With PBE+D3(BJ), we obtain for SnGeSb4Te8 [Cm] a lattice constant a of 27.40 Å, a b-axis length of 4.284 Å, a cell length c of 7.427 Å, a ρ of 6.501 g cm⁻³, a mean nearest-neighbour distance of 2.983 Å and a lattice parameter β (conventional cell) of 95.24 degrees. In experiments on Pt2Si (I4/mmm), a = 3.933, c = 5.91 Å and the density is 15.196 g/cm³ (α, ZrH2 type, at 34 at.% Si, X-ray density). Calculations on tetragonal Pt2Si with PBEsol yield a lattice constant a of 3.930 Å, a cell length c of 5.943 Å, a ρ of 15.13 g cm⁻³, a mean nearest-neighbour distance of 2.464 Å and a separation of the closest pair of atoms of 2.464 Å. With PBE, we obtain for Zr substituting for Ta in TaNbCo4 [P-3m1] (25% Zr) a lattice constant a of 4.784 Å, a cell length c of 7.763 Å, an average bond length at the dopant site (16 nearest neighbors) of 2.850 Å and an atomic volume change ΔΩ/Ω_0 of 1.148 %. With PBEsol, we obtain for trigonal Sn3Ge5 [P3m1] a lattice constant a of 4.241 Å and a cell length c of 13.92 Å. Calculations on Hf substituting for Y in YSc4N5 [I4/mmm] (1 in 5) with r²SCAN yield a lattice constant a of 3.236 Å, a cell length c of 22.81 Å, an average bond length at the dopant site (6 nearest neighbors) of 2.222 Å and an atomic volume change ΔΩ/Ω_0 of -1.357 %. Calculations on Ir4Ni4Ge3Si5 [Pm] with PBEsol yield a lattice constant a of 5.936 Å, a b-axis length of 3.444 Å, a cell length c of 10.61 Å, a ρ of 10.42 g cm⁻³, a mean nearest-neighbour distance of 2.354 Å and a lattice parameter β (conventional cell) of 90.05 degrees. In experiments on BaAl2B2O7 (R32), a = 5.001, c = 24.387 Å (single crystal). Calculations on rhombohedral BaAl2B2O7 [R32] with PBEsol yield a lattice constant a of 5.011 Å and a cell length c of 24.54 Å. With PBE+D3(BJ), we obtain for sulfur on the iodine site (S_I) (6-fold site) in rhombohedral KYF2I2 [R3m] (1 in 8) a lattice constant a of 4.103 Å, a cell length c of 33.10 Å, an average bond length at the dopant site (6 nearest neighbors) of 2.861 Å and an atomic volume change ΔΩ/Ω_0 of -1.274 %. With PBEsol, we obtain for carbon on the nitrogen site (C_N) (next to 3 Mg and 2 Sn) in hexagonal MgSnN2 [P-6m2] (1 in 16) a lattice constant a of 3.718 Å, a cell length c of 4.369 Å, an average bond length at the dopant site (5 nearest neighbors) of 2.211 Å and an atomic volume change ΔΩ/Ω_0 of 1.222 %. With PBEsol, we obtain for trigonal Sc2YN3 [P-3m1] a lattice constant a of 3.256 Å, a cell length c of 7.974 Å, a ρ of 5.008 g cm⁻³, a mean nearest-neighbour distance of 2.287 Å and a separation of the closest pair of atoms of 2.270 Å. With PBE+D3(BJ), we obtain for Ge substituting for As in SbAsF6 [Pm] (1 in 4) a lattice constant a of 4.523 Å, a b-axis length of 6.988 Å, a cell length c of 4.473 Å, an average bond length at the dopant site (3 nearest neighbors) of 1.811 Å and an atomic volume change ΔΩ/Ω_0 of -1.621 %. Calculations on monoclinic WSeS [C2/m] with r2SCAN+D3(BJ) yield a lattice constant a of 26.20 Å, a b-axis length of 3.232 Å and a cell length c of 5.584 Å.